Relaxed structures from a DFT study of Mn on Hf's site in HfO2 (P42/nmc)

They can include metastable forms and reference structures, such as a clean host or a free molecule. Learned potentials proposed many of the starting structures, and made any amorphous part.

A periodic cell (Hf19MnO40, charge -1, net moment 4 μB), relaxed in HSE06 with forces of up to 0.21 eV/Å left:
60
Lattice="3.5764 7.1528 -5.2019 3.5764 7.1528 5.2019 7.1528 -3.5764 -5.2019" pbc="T T T"
O 9.895 2.796 -8.054
O 8.091 4.526 -7.513
Hf 6.354 4.426 -6.451
Hf 10.021 4.473 -6.514
O 6.176 6.281 -5.552
O 6.148 2.617 -5.499
O 9.776 2.684 -5.479
O 9.76 6.254 -5.478
O 13.32 9.807 -5.456
O 4.406 4.452 -4.959
O 8.007 8.031 -5.019
O 8.067 0.884 -4.882
O 7.941 4.447 -4.898
O 11.474 8.066 -4.852
Hf 8.178 -0.891 -3.858
Hf 4.497 2.675 -3.927
Hf 8.115 2.679 -3.861
Hf 4.514 6.224 -3.913
Hf 8.066 6.271 -3.921
Hf 11.632 6.267 -3.89
Hf 8.114 9.774 -3.935
Hf 11.692 9.866 -3.895
O 6.283 5.951 -3.017
O 6.371 10.146 -2.97
O 2.698 2.559 -2.922
O 9.889 2.622 -2.864
O 6.272 2.749 -2.912
O 9.832 6.281 -2.855
O 9.878 9.835 -2.868
O 6.372 -0.98 -2.849
O 8.01 8.047 -2.452
O 4.603 0.883 -2.41
O 8.053 0.943 -2.283
O 4.387 4.401 -2.347
O 8.125 4.4 -2.287
O 11.656 8.037 -2.304
O 8.199 11.752 -2.327
O 4.744 8.093 -2.195
Hf 2.778 0.868 -1.428
Hf 6.255 4.489 -1.393
Hf 9.761 8.027 -1.401
Hf 6.373 11.621 -1.382
Hf 6.322 0.907 -1.243
Hf 2.669 4.448 -1.206
Hf 9.873 4.47 -1.225
Mn 6.273 8.054 -0.983
O 6.034 6.261 -0.409
O 2.592 2.604 -0.306
O 6.188 2.706 -0.291
O 9.732 6.31 -0.266
O 6.129 9.854 -0.33
O 7.856 8.024 0.204
O 4.377 4.433 0.272
O 7.978 4.499 0.297
O 0.728 0.89 0.401
O 4.263 8.054 0.392
Hf 4.524 6.216 1.278
Hf 8.179 6.256 1.328
O 6.334 6.411 2.216
O 4.467 8.051 2.963

A periodic cell (Hf19MnO40, charge -2, net moment 5 μB), relaxed in HSE06 with forces of up to 0.19 eV/Å left:
60
Lattice="3.5764 7.1528 -5.2019 3.5764 7.1528 5.2019 7.1528 -3.5764 -5.2019" pbc="T T T"
O 9.863 2.643 -8.09
O 8.11 4.473 -7.523
Hf 6.355 4.47 -6.455
Hf 9.949 4.491 -6.533
O 6.276 2.663 -5.509
O 9.667 2.711 -5.535
O 6.237 6.295 -5.475
O 9.696 6.274 -5.546
O 13.344 9.757 -5.484
O 8 8.092 -4.967
O 8.026 0.865 -4.876
O 4.51 4.46 -4.919
O 7.925 4.491 -4.872
O 11.409 8.052 -4.864
Hf 8.091 -0.954 -3.925
Hf 4.478 2.665 -3.914
Hf 8.08 2.682 -3.899
Hf 4.53 6.241 -3.875
Hf 8.079 6.311 -3.929
Hf 11.663 6.255 -3.907
Hf 8.092 9.85 -3.883
Hf 11.666 9.832 -3.888
O 6.303 -0.876 -2.908
O 2.695 2.655 -2.861
O 6.254 2.681 -2.897
O 9.893 2.683 -2.905
O 6.302 6.074 -2.914
O 9.845 6.2 -2.905
O 9.875 9.883 -2.879
O 6.28 10.026 -2.931
O 4.494 0.91 -2.35
O 4.514 8.033 -2.404
O 8.09 8.059 -2.428
O 8.061 0.987 -2.26
O 8.085 4.373 -2.285
O 4.453 4.453 -2.287
O 11.619 8.019 -2.307
O 8.133 11.655 -2.305
Hf 2.734 0.893 -1.325
Hf 6.279 0.957 -1.29
Hf 9.874 4.397 -1.308
Hf 2.667 4.48 -1.251
Hf 6.289 4.537 -1.33
Hf 9.791 8.023 -1.31
Mn 6.305 8.054 -1.278
Hf 6.328 11.563 -1.348
O 2.582 2.647 -0.293
O 6.153 2.755 -0.282
O 9.827 6.218 -0.324
O 6.226 6.217 -0.192
O 6.192 9.895 -0.204
O 0.818 0.841 0.252
O 4.299 4.5 0.313
O 8.072 4.452 0.287
O 4.269 8.05 0.314
O 8.163 8.042 0.284
Hf 4.561 6.278 1.306
Hf 8.089 6.258 1.27
O 6.327 6.276 2.355
O 4.515 8.018 2.868

A periodic cell (Hf19MnO40, charge -3, net moment 2 μB), relaxed in HSE06:
60
Lattice="3.5764 7.1528 -5.2019 3.5764 7.1528 5.2019 7.1528 -3.5764 -5.2019" pbc="T T T"
O 9.845 2.531 -8.125
O 8.154 4.493 -7.537
Hf 9.951 4.472 -6.59
Hf 6.376 4.468 -6.449
O 9.546 2.741 -5.604
O 9.682 6.245 -5.596
O 6.337 2.614 -5.542
O 6.24 6.341 -5.451
O 13.389 9.739 -5.503
O 8.05 8.106 -5.08
O 8.118 0.825 -4.859
O 4.584 4.445 -4.93
O 7.863 4.506 -4.845
O 11.332 8.032 -4.845
Hf 8.065 6.369 -3.973
Hf 8.149 -0.992 -3.911
Hf 4.415 2.703 -3.862
Hf 8.083 2.678 -3.913
Hf 11.683 6.198 -3.89
Hf 4.541 6.27 -3.884
Hf 8.081 9.843 -3.93
Hf 11.647 9.806 -3.911
O 9.927 2.712 -2.956
O 6.335 -0.756 -2.939
O 6.218 2.631 -2.937
O 6.323 6.036 -2.934
O 9.808 6.025 -2.945
O 9.872 10.015 -2.911
O 6.308 10.057 -2.93
O 2.671 2.794 -2.755
O 8.203 8.075 -2.611
O 4.441 8.007 -2.519
O 4.466 0.927 -2.415
O 4.456 4.438 -2.302
O 11.531 7.995 -2.305
O 8.143 11.73 -2.309
O 8.09 1.05 -2.241
O 8.046 4.222 -2.241
Hf 2.739 0.897 -1.353
Hf 6.256 4.528 -1.377
Hf 9.729 8.033 -1.353
Hf 6.355 11.596 -1.398
Hf 6.283 0.947 -1.323
Hf 9.843 4.412 -1.336
Hf 2.614 4.476 -1.241
O 9.773 6.261 -0.354
O 6.179 2.774 -0.303
O 2.649 2.615 -0.248
Mn 6.142 8.058 -0.237
O 6.165 9.991 -0.153
O 6.299 6.136 -0.137
O 0.816 0.864 0.177
O 4.235 7.999 0.211
O 8.062 8.082 0.197
O 8.187 4.441 0.313
O 4.282 4.545 0.287
Hf 8.118 6.252 1.278
Hf 4.666 6.282 1.37
O 6.4 6.183 2.453
O 4.54 8.013 2.83

A periodic cell (Hf19MnO40, charge -3, net moment 4 μB), relaxed in HSE06 with forces of up to 0.13 eV/Å left:
60
Lattice="3.5764 7.1528 -5.2019 3.5764 7.1528 5.2019 7.1528 -3.5764 -5.2019" pbc="T T T"
O 9.818 2.797 -8.103
O 7.962 4.463 -7.54
Hf 9.892 4.543 -6.676
Hf 6.271 4.458 -6.328
O 9.439 6.334 -5.795
O 6.336 2.559 -5.456
O 9.768 2.807 -5.471
O 6.376 6.343 -5.461
O 13.35 9.652 -5.431
O 11.457 7.987 -4.955
O 8.06 8.249 -5.025
O 8.196 0.891 -4.845
O 7.898 4.473 -4.836
O 4.742 4.418 -4.666
Hf 8.004 -1.041 -4.074
Hf 4.482 2.442 -4.058
Hf 8.1 6.406 -4.07
Hf 8.04 2.678 -3.874
Hf 11.633 9.829 -3.91
Hf 11.861 6.291 -3.807
Hf 4.561 6.189 -3.723
Hf 7.994 9.903 -3.722
O 6.222 -1.074 -3.132
O 9.878 6.435 -3.123
O 6.424 6.085 -2.89
O 9.87 9.734 -2.881
O 6.114 10.009 -2.913
O 9.964 2.596 -2.819
O 6.127 2.764 -2.809
O 2.898 2.866 -2.735
O 7.997 8.071 -2.452
O 4.463 0.786 -2.428
O 4.538 8.025 -2.45
O 7.912 1.058 -2.312
O 8.177 4.285 -2.306
O 11.721 8.069 -2.342
O 4.487 4.852 -2.005
O 8.04 11.236 -2.001
Hf 9.79 7.977 -1.469
Hf 2.682 0.887 -1.375
Hf 6.392 4.561 -1.37
Hf 6.131 11.523 -1.387
Mn 6.266 8.045 -1.272
Hf 6.188 1.084 -1.241
Hf 9.904 4.273 -1.245
Hf 2.683 4.48 -1.13
O 10.228 6.178 -0.597
O 2.548 2.595 -0.287
O 6.299 2.854 -0.21
O 6.199 6.194 -0.127
O 6.32 9.899 -0.135
O 0.873 0.689 0.18
O 8.203 4.525 0.245
O 8.338 7.818 0.17
O 4.19 8.273 0.169
O 4.209 4.518 0.534
Hf 4.458 6.498 1.144
Hf 7.815 6.222 1.4
O 6.039 6.076 2.479
O 4.475 8.149 2.768

A periodic cell (Hf19MnO40, charge -4, net moment 3 μB), relaxed in HSE06 with forces of up to 0.10 eV/Å left:
60
Lattice="3.5764 7.1528 -5.2019 3.5764 7.1528 5.2019 7.1528 -3.5764 -5.2019" pbc="T T T"
O 9.813 2.764 -8.034
O 7.981 4.48 -7.47
Hf 9.926 4.539 -6.634
Hf 6.275 4.508 -6.303
O 9.32 6.345 -5.798
O 6.237 2.573 -5.553
O 9.672 2.805 -5.44
O 6.339 6.392 -5.436
O 13.472 9.59 -5.394
O 8.061 8.316 -5.069
O 11.483 7.947 -4.986
O 8.136 0.925 -4.85
O 11.099 4.816 -4.942
O 4.74 4.425 -4.698
O 7.806 4.491 -4.745
Hf 8.003 -1.015 -4.086
Hf 4.499 2.444 -4.104
Hf 8.052 6.468 -4.052
Hf 11.644 9.76 -3.928
Hf 8.16 2.704 -3.827
Hf 11.822 6.288 -3.795
Hf 4.512 6.2 -3.747
Hf 7.97 9.922 -3.725
O 9.831 6.499 -3.135
O 6.285 -0.909 -3.033
O 9.869 9.692 -2.955
O 6.106 10.101 -2.963
O 6.131 2.727 -2.865
O 6.366 6.079 -2.883
O 9.995 2.647 -2.824
O 2.896 2.791 -2.777
O 4.442 0.813 -2.479
O 4.533 8.082 -2.466
O 7.924 8.091 -2.471
O 11.705 8.042 -2.353
O 7.972 1.139 -2.281
O 8.165 4.29 -2.21
O 4.425 4.761 -2.116
O 8.076 11.283 -2.058
Hf 6.284 4.485 -1.454
Hf 9.73 7.975 -1.481
Hf 2.694 0.921 -1.398
Hf 6.177 11.492 -1.378
Hf 6.199 1.03 -1.309
Hf 9.923 4.243 -1.212
Hf 2.647 4.521 -1.148
Mn 6.123 7.829 -1.057
O 10.197 6.189 -0.594
O 2.511 2.634 -0.315
O 6.445 2.825 -0.281
O 6.313 9.852 -0.161
O 6.445 5.938 -0.071
O 0.864 0.722 0.197
O 8.306 7.802 0.167
O 8.499 4.435 0.427
O 4.26 4.501 0.421
Hf 4.579 6.516 1.045
Hf 7.901 6.155 1.43
O 6.118 6.148 2.49
O 4.496 8.179 2.786

A periodic cell (Hf19MnO40, charge -4, net moment 3 μB), relaxed in HSE06:
60
Lattice="3.5764 7.1528 -5.2019 3.5764 7.1528 5.2019 7.1528 -3.5764 -5.2019" pbc="T T T"
O 9.846 2.53 -8.132
O 8.165 4.479 -7.521
Hf 9.962 4.484 -6.589
Hf 6.373 4.45 -6.436
O 6.453 2.585 -5.597
O 9.562 2.767 -5.596
O 9.656 6.251 -5.609
O 13.384 9.717 -5.499
O 6.276 6.338 -5.44
O 8.052 8.131 -5.081
O 4.652 4.419 -4.931
O 8.167 0.823 -4.842
O 7.859 4.513 -4.819
O 11.283 8.045 -4.841
Hf 8.101 -1.036 -3.95
Hf 8.075 6.392 -3.993
Hf 4.293 2.63 -3.892
Hf 8.037 2.673 -3.913
Hf 4.561 6.212 -3.864
Hf 11.705 6.204 -3.885
Hf 11.652 9.812 -3.912
Hf 8.059 9.868 -3.91
O 6.164 2.593 -2.972
O 9.929 2.712 -2.959
O 6.322 -0.732 -2.95
O 9.8 6.024 -2.938
O 6.35 6.053 -2.922
O 6.265 10.049 -2.934
O 9.871 10.045 -2.948
O 2.647 2.846 -2.685
O 8.217 8.09 -2.612
O 4.418 8.01 -2.548
O 4.428 0.894 -2.409
O 4.456 4.496 -2.299
O 11.539 8.033 -2.312
O 8.127 11.679 -2.32
O 8.072 1.098 -2.234
O 8.031 4.18 -2.224
Hf 6.246 4.546 -1.376
Hf 9.751 7.994 -1.362
Hf 6.334 11.608 -1.438
Hf 2.709 0.895 -1.338
Hf 6.264 0.972 -1.339
Hf 9.833 4.385 -1.332
Hf 2.612 4.492 -1.219
O 9.909 6.227 -0.363
O 6.158 2.798 -0.325
O 2.644 2.607 -0.236
O 6.318 6.137 -0.127
O 6.166 10.077 -0.131
Mn 6.221 8.12 -0.049
O 0.844 0.802 0.163
O 4.265 8.017 0.214
O 8.18 8.039 0.185
O 8.223 4.459 0.319
O 4.274 4.557 0.287
Hf 8.05 6.274 1.304
Hf 4.67 6.304 1.362
O 6.369 6.118 2.489
O 4.528 8.005 2.836

A periodic cell (Hf19MnO40, charge -3, net moment 4 μB), relaxed in HSE06:
60
Lattice="3.5764 7.1528 -5.2019 3.5764 7.1528 5.2019 7.1528 -3.5764 -5.2019" pbc="T T T"
O 9.815 2.814 -8.09
O 7.944 4.452 -7.552
Hf 9.895 4.544 -6.682
Hf 6.259 4.463 -6.319
O 9.444 6.339 -5.812
O 9.759 2.807 -5.454
O 6.38 6.348 -5.467
O 6.335 2.554 -5.45
O 13.368 9.647 -5.412
O 11.465 7.991 -4.975
O 8.054 8.25 -5.027
O 8.186 0.89 -4.861
O 7.905 4.474 -4.854
O 4.756 4.419 -4.654
Hf 8.001 -1.04 -4.077
Hf 4.492 2.441 -4.05
Hf 8.1 6.405 -4.076
Hf 8.049 2.682 -3.887
Hf 11.631 9.831 -3.901
Hf 11.867 6.293 -3.806
Hf 4.557 6.193 -3.712
Hf 7.983 9.901 -3.711
O 6.216 -1.117 -3.154
O 9.884 6.476 -3.152
O 6.431 6.072 -2.9
O 9.868 9.714 -2.878
O 6.101 10.022 -2.913
O 9.964 2.579 -2.807
O 6.131 2.78 -2.8
O 2.908 2.848 -2.722
O 4.477 0.779 -2.437
O 4.553 8.019 -2.444
O 7.981 8.077 -2.448
O 11.734 8.07 -2.355
O 7.899 1.05 -2.328
O 8.197 4.298 -2.322
O 4.486 4.862 -1.995
O 8.038 11.233 -1.995
Hf 9.787 7.971 -1.475
Hf 2.683 0.891 -1.382
Hf 6.403 4.562 -1.384
Hf 6.119 11.525 -1.39
Hf 6.191 1.098 -1.231
Hf 9.906 4.263 -1.229
Mn 6.27 8.042 -1.23
Hf 2.687 4.473 -1.119
O 10.223 6.175 -0.609
O 2.55 2.59 -0.278
O 6.294 2.863 -0.199
O 6.192 6.186 -0.123
O 6.328 9.904 -0.127
O 0.88 0.689 0.178
O 8.202 4.521 0.229
O 8.323 7.819 0.161
O 4.191 8.273 0.163
O 4.188 4.519 0.544
Hf 4.454 6.499 1.151
Hf 7.81 6.218 1.399
O 6.04 6.091 2.484
O 4.465 8.155 2.765

A periodic cell (Hf19MnO40, charge +3), relaxed in DD-RSH-CAM:
60
Lattice="3.5764 7.1528 -5.2019 3.5764 7.1528 5.2019 7.1528 -3.5764 -5.2019" pbc="T T T"
O 9.97 2.844 -7.991
O 10.013 5.993 -7.93
O 7.985 4.386 -7.622
Hf 6.25 4.371 -6.566
Hf 9.757 4.469 -6.354
O 6.223 6.145 -5.575
O 9.808 2.613 -5.373
O 6.289 2.747 -5.373
O 9.698 6.345 -5.359
O 13.331 9.898 -5.387
O 7.972 0.91 -5.029
O 8.124 4.449 -5.029
O 11.789 7.913 -5.017
O 4.689 7.993 -4.76
O 7.835 8.097 -4.759
Hf 8.134 -0.855 -3.975
Hf 4.451 6.076 -4.034
Hf 7.964 6.215 -3.976
Hf 8.049 2.679 -3.904
Hf 11.624 9.833 -3.903
Hf 4.654 -0.918 -3.772
Hf 4.513 2.596 -3.832
Hf 11.443 6.279 -3.772
O 6.193 5.906 -2.984
O 6.329 10.188 -2.988
O 9.818 2.605 -2.777
O 6.279 2.756 -2.779
O 9.704 9.671 -2.79
O 9.662 6.519 -2.727
O 7.982 0.921 -2.433
O 4.383 4.33 -2.449
O 8.115 4.44 -2.435
O 11.69 8.128 -2.42
O 8.138 11.761 -2.447
O 4.584 0.851 -2.231
O 7.576 7.999 -2.157
O 4.953 8.098 -2.16
Hf 6.259 4.389 -1.453
Hf 6.261 11.7 -1.452
Hf 2.696 4.565 -1.364
Hf 2.686 0.892 -1.302
Mn 6.263 8.048 -1.303
Hf 6.356 0.88 -1.24
Hf 9.74 4.48 -1.242
Hf 9.915 8.044 -1.153
O 2.726 2.791 -0.375
O 6.214 6.739 -0.445
O 6.312 9.36 -0.446
O 6.345 2.616 -0.186
O 9.976 6.167 -0.157
O 4.738 4.645 0.123
O 7.786 11.448 0.123
O 7.885 4.602 0.183
O 8.402 7.977 0.383
O 4.119 8.113 0.382
Hf 4.494 2.862 1.166
Hf 4.43 6.341 1.371
O 6.312 6.472 2.155
O 6.208 9.619 2.155
O 4.362 8.084 2.972

A periodic cell (Hf19MnO40, charge +2, net moment 1 μB), relaxed in DD-RSH-CAM with forces of up to 0.27 eV/Å left:
60
Lattice="3.5764 7.1528 -5.2019 3.5764 7.1528 5.2019 7.1528 -3.5764 -5.2019" pbc="T T T"
O 9.876 2.772 -8.048
O 9.937 6.09 -7.966
O 8.029 4.428 -7.553
Hf 6.278 4.434 -6.566
Hf 9.839 4.497 -6.384
O 6.208 6.144 -5.474
O 9.873 2.636 -5.426
O 6.293 2.782 -5.406
O 9.75 6.348 -5.367
O 13.377 9.885 -5.432
O 7.965 0.926 -4.984
O 11.81 7.933 -4.983
O 8.177 4.476 -4.948
O 7.886 8.082 -4.847
Hf 8.094 -0.87 -3.954
Hf 4.401 6.143 -4.007
Hf 8.049 9.932 -3.951
Hf 8.032 2.69 -3.9
Hf 8.04 6.262 -3.928
Hf 11.624 9.805 -3.886
Hf 4.516 2.622 -3.849
Hf 11.499 6.278 -3.778
O 2.664 2.541 -3.006
O 6.29 10.157 -2.995
O 6.212 6.229 -2.86
O 9.818 2.608 -2.817
O 6.27 2.782 -2.801
O 9.745 6.44 -2.756
O 9.77 9.701 -2.821
O 7.974 0.937 -2.39
O 4.451 4.447 -2.405
O 8.07 4.499 -2.363
O 11.669 8.083 -2.368
O 8.122 11.725 -2.389
O 4.541 0.872 -2.252
O 4.653 8.058 -2.283
O 7.82 8.026 -2.234
Mn 6.229 7.672 -1.603
Hf 2.699 4.536 -1.351
Hf 6.248 11.665 -1.427
Hf 2.672 0.883 -1.29
Hf 6.306 0.883 -1.267
Hf 6.267 4.4 -1.318
Hf 9.782 4.486 -1.252
Hf 9.854 8.063 -1.172
O 6.303 9.241 -0.579
O 2.68 2.759 -0.363
O 6.265 6.449 -0.422
O 6.335 2.614 -0.212
O 9.933 6.187 -0.192
O 4.668 4.544 0.212
O 7.757 11.47 0.19
O 1.018 0.856 0.333
O 7.936 4.52 0.262
O 8.421 8.012 0.42
O 4.252 8.126 0.356
Hf 4.444 6.323 1.339
Hf 8.172 6.251 1.389
O 6.296 6.395 2.249
O 4.391 8.061 2.925

A periodic cell (Hf19MnO40, charge +1, net moment 2 μB), relaxed in DD-RSH-CAM:
60
Lattice="3.5764 7.1528 -5.2019 3.5764 7.1528 5.2019 7.1528 -3.5764 -5.2019" pbc="T T T"
O 9.912 2.824 -8.044
O 9.928 6.032 -8.017
O 8.012 4.406 -7.574
Hf 6.28 4.436 -6.559
Hf 9.85 4.461 -6.417
O 6.246 6.186 -5.54
O 9.827 2.596 -5.435
O 6.275 2.767 -5.435
O 9.772 6.328 -5.427
O 13.347 9.871 -5.434
O 7.934 0.902 -4.98
O 8.166 4.459 -4.979
O 11.767 7.969 -4.964
O 7.927 8.079 -4.845
Hf 4.468 6.153 -3.962
Hf 8.051 9.938 -3.962
Hf 8.082 -0.872 -3.941
Hf 4.494 2.649 -3.872
Hf 8.047 2.68 -3.9
Hf 8.014 6.233 -3.94
Hf 11.625 9.833 -3.905
Hf 11.519 6.26 -3.842
O 2.651 2.555 -2.963
O 6.238 5.93 -3
O 6.281 10.164 -3.003
O 9.829 2.565 -2.828
O 6.266 2.797 -2.828
O 9.745 6.481 -2.815
O 9.761 9.691 -2.841
O 7.963 0.912 -2.371
O 4.399 4.403 -2.376
O 8.134 4.451 -2.371
O 11.662 8.108 -2.374
O 8.122 11.688 -2.377
O 4.545 0.871 -2.266
O 7.732 8.028 -2.198
O 4.791 8.064 -2.201
Hf 2.663 4.502 -1.357
Hf 6.268 4.479 -1.389
Hf 6.253 11.611 -1.39
Hf 2.684 0.892 -1.305
Mn 6.26 8.044 -1.298
Hf 6.295 0.91 -1.246
Hf 9.803 4.45 -1.246
Hf 9.824 8.054 -1.214
O 6.245 6.568 -0.406
O 6.286 9.523 -0.409
O 2.702 2.751 -0.34
O 6.329 2.642 -0.231
O 9.903 6.186 -0.226
O 7.908 4.544 0.238
O 4.699 4.557 0.212
O 7.824 11.535 0.211
O 1.019 0.859 0.356
O 8.373 8.023 0.395
O 4.156 8.068 0.39
Hf 4.449 6.29 1.332
Hf 8.153 6.254 1.359
O 6.293 6.383 2.24
O 4.399 8.065 2.934

A periodic cell (Hf19MnO40, net moment 3 μB), relaxed in DD-RSH-CAM:
60
Lattice="3.5764 7.1528 -5.2019 3.5764 7.1528 5.2019 7.1528 -3.5764 -5.2019" pbc="T T T"
O 9.869 2.808 -8.073
O 8.045 4.493 -7.506
Hf 10.014 4.466 -6.58
Hf 6.305 4.444 -6.446
O 6.124 2.631 -5.482
O 9.975 2.73 -5.482
O 6.268 6.294 -5.541
O 13.357 9.839 -5.471
O 9.889 6.172 -5.417
O 4.435 4.512 -4.991
O 8.125 0.948 -4.916
O 7.973 4.412 -4.917
O 8.111 8.021 -4.87
O 11.627 8.017 -4.888
Hf 4.441 2.738 -3.961
Hf 8.125 -0.839 -3.915
Hf 7.973 6.198 -3.914
Hf 4.478 6.262 -3.926
Hf 8.043 9.83 -3.924
Hf 11.625 9.834 -3.919
Hf 8.049 2.68 -3.81
Hf 11.546 6.277 -3.827
O 2.666 2.539 -2.961
O 6.223 5.876 -3.037
O 6.297 10.215 -3.037
O 9.878 2.601 -2.902
O 6.22 2.763 -2.902
O 9.805 9.707 -2.871
O 6.368 -1.032 -2.836
O 9.73 6.396 -2.837
O 4.338 4.385 -2.377
O 8.185 11.706 -2.378
O 4.571 0.819 -2.301
O 7.989 0.958 -2.297
O 8.112 4.407 -2.3
O 11.63 8.022 -2.305
O 7.731 8.04 -2.196
O 4.791 8.051 -2.198
Hf 2.684 0.891 -1.439
Hf 6.196 4.453 -1.412
Hf 9.661 8.049 -1.378
Hf 6.328 11.638 -1.412
Hf 6.289 0.861 -1.189
Hf 2.64 4.491 -1.243
Hf 9.811 4.499 -1.188
Mn 6.261 8.046 -0.906
O 6.162 6.252 -0.439
O 6.357 9.839 -0.438
O 2.679 2.642 -0.338
O 6.317 2.674 -0.269
O 9.786 6.342 -0.215
O 4.509 4.425 0.21
O 0.835 0.917 0.332
O 8.046 4.497 0.312
O 7.836 8.006 0.295
O 4.683 8.084 0.294
Hf 4.506 6.198 1.241
Hf 8.13 6.237 1.374
O 6.281 6.401 2.239
O 4.375 8.12 2.902

A periodic cell (Hf19MnO40, charge -1, net moment 4 μB), relaxed in DD-RSH-CAM:
60
Lattice="3.5764 7.1528 -5.2019 3.5764 7.1528 5.2019 7.1528 -3.5764 -5.2019" pbc="T T T"
O 9.897 2.796 -8.06
O 8.088 4.526 -7.506
Hf 6.352 4.426 -6.455
Hf 10.018 4.474 -6.519
O 6.181 6.28 -5.554
O 6.147 2.615 -5.503
O 9.78 2.687 -5.482
O 9.763 6.251 -5.482
O 13.322 9.805 -5.462
O 4.408 4.452 -4.954
O 8.01 8.032 -5.013
O 8.071 0.885 -4.879
O 7.939 4.446 -4.893
O 11.472 8.069 -4.849
Hf 8.176 -0.892 -3.856
Hf 4.496 2.676 -3.927
Hf 8.113 2.678 -3.857
Hf 4.513 6.224 -3.912
Hf 8.066 6.272 -3.916
Hf 11.632 6.268 -3.89
Hf 8.112 9.775 -3.929
Hf 11.692 9.867 -3.891
O 6.282 5.954 -3.019
O 6.367 10.143 -2.974
O 6.37 -0.977 -2.857
O 2.699 2.558 -2.926
O 9.889 2.621 -2.87
O 6.272 2.747 -2.916
O 9.835 6.283 -2.863
O 9.879 9.833 -2.875
O 4.6 0.882 -2.405
O 8.011 8.047 -2.443
O 8.052 0.943 -2.277
O 4.39 4.402 -2.341
O 8.125 4.402 -2.284
O 11.66 8.037 -2.299
O 8.197 11.749 -2.323
O 4.741 8.094 -2.186
Hf 2.773 0.869 -1.428
Hf 6.255 4.492 -1.395
Hf 9.763 8.026 -1.408
Hf 6.371 11.617 -1.385
Hf 6.319 0.906 -1.244
Hf 2.67 4.451 -1.208
Hf 9.87 4.47 -1.227
Mn 6.271 8.054 -0.983
O 6.04 6.258 -0.408
O 2.596 2.605 -0.31
O 6.188 2.707 -0.295
O 9.729 6.311 -0.272
O 6.131 9.856 -0.334
O 7.851 8.025 0.209
O 4.376 4.432 0.275
O 7.984 4.497 0.302
O 0.731 0.89 0.402
O 4.276 8.054 0.389
Hf 4.524 6.214 1.281
Hf 8.173 6.255 1.328
O 6.332 6.411 2.216
O 4.465 8.052 2.967

A periodic cell (Hf19MnO40, charge -2, net moment 5 μB), relaxed in DD-RSH-CAM:
60
Lattice="3.5764 7.1528 -5.2019 3.5764 7.1528 5.2019 7.1528 -3.5764 -5.2019" pbc="T T T"
O 9.857 2.639 -8.096
O 8.105 4.476 -7.514
Hf 6.347 4.471 -6.458
Hf 9.94 4.491 -6.536
O 6.274 2.666 -5.513
O 9.679 2.709 -5.535
O 6.243 6.295 -5.477
O 9.708 6.274 -5.545
O 13.35 9.762 -5.491
O 8.002 8.09 -4.965
O 8.031 0.868 -4.875
O 4.514 4.463 -4.91
O 7.931 4.489 -4.871
O 11.417 8.055 -4.862
Hf 8.088 -0.953 -3.922
Hf 4.475 2.667 -3.913
Hf 8.077 2.681 -3.894
Hf 4.523 6.246 -3.872
Hf 8.078 6.312 -3.926
Hf 11.664 6.256 -3.907
Hf 8.089 9.845 -3.88
Hf 11.664 9.835 -3.889
O 6.3 -0.871 -2.915
O 2.695 2.652 -2.864
O 6.252 2.678 -2.903
O 9.889 2.684 -2.91
O 6.301 6.083 -2.913
O 9.846 6.198 -2.912
O 9.876 9.887 -2.887
O 6.28 10.016 -2.928
O 4.492 8.035 -2.411
O 8.108 8.06 -2.43
O 4.492 0.91 -2.344
O 8.06 0.981 -2.256
O 8.084 4.372 -2.28
O 4.453 4.457 -2.282
O 11.62 8.018 -2.301
O 8.13 11.656 -2.299
Hf 2.729 0.892 -1.328
Hf 6.279 0.953 -1.294
Hf 9.873 4.403 -1.309
Hf 2.665 4.475 -1.252
Hf 6.285 4.532 -1.331
Hf 9.795 8.023 -1.31
Mn 6.301 8.052 -1.281
Hf 6.326 11.567 -1.348
O 2.585 2.645 -0.294
O 6.159 2.749 -0.287
O 9.826 6.221 -0.328
O 6.224 6.2 -0.189
O 6.196 9.91 -0.2
O 0.824 0.843 0.252
O 4.303 4.494 0.318
O 8.077 4.453 0.294
O 4.281 8.049 0.31
O 8.161 8.043 0.287
Hf 4.559 6.274 1.308
Hf 8.085 6.259 1.273
O 6.324 6.281 2.35
O 4.513 8.015 2.869

A periodic cell (Hf19MnO40, charge -3, net moment 2 μB), relaxed in DD-RSH-CAM with forces of up to 0.13 eV/Å left:
60
Lattice="3.5764 7.1528 -5.2019 3.5764 7.1528 5.2019 7.1528 -3.5764 -5.2019" pbc="T T T"
O 9.826 2.813 -8.108
O 7.973 4.485 -7.515
Hf 9.898 4.543 -6.668
Hf 6.273 4.46 -6.328
O 9.451 6.337 -5.782
O 6.323 2.564 -5.452
O 9.768 2.799 -5.472
O 6.36 6.345 -5.449
O 13.338 9.652 -5.449
O 11.467 7.98 -4.957
O 8.046 8.251 -5.028
O 8.179 0.9 -4.867
O 7.888 4.475 -4.821
O 4.733 4.429 -4.671
Hf 8.006 -1.03 -4.074
Hf 4.48 2.448 -4.06
Hf 8.105 6.413 -4.068
Hf 8.037 2.681 -3.868
Hf 11.647 9.81 -3.917
Hf 11.851 6.273 -3.816
Hf 4.577 6.2 -3.713
Hf 8.027 9.905 -3.713
O 6.23 -1.074 -3.126
O 9.879 6.434 -3.125
O 6.435 6.109 -2.871
O 9.896 9.758 -2.871
O 6.13 10.013 -2.941
O 9.951 2.594 -2.833
O 6.131 2.744 -2.813
O 2.894 2.871 -2.756
O 8.032 8.09 -2.462
O 4.461 0.785 -2.429
O 4.553 8.031 -2.429
O 11.722 8.075 -2.35
O 7.916 1.035 -2.316
O 8.165 4.279 -2.282
O 4.488 4.848 -2.016
O 8.045 11.247 -2.007
Hf 9.808 7.981 -1.453
Hf 2.677 0.881 -1.381
Hf 6.38 4.562 -1.354
Hf 6.135 11.513 -1.39
Hf 6.191 1.074 -1.252
Mn 6.287 8.029 -1.293
Hf 9.9 4.28 -1.238
Hf 2.679 4.477 -1.138
O 10.204 6.182 -0.587
O 2.513 2.593 -0.317
O 6.301 2.84 -0.215
O 6.314 9.875 -0.159
O 6.199 6.191 -0.119
O 0.849 0.693 0.196
O 8.313 7.827 0.166
O 4.169 8.257 0.185
O 8.195 4.516 0.264
O 4.214 4.506 0.514
Hf 4.455 6.487 1.151
Hf 7.824 6.221 1.405
O 6.051 6.08 2.482
O 4.467 8.141 2.78
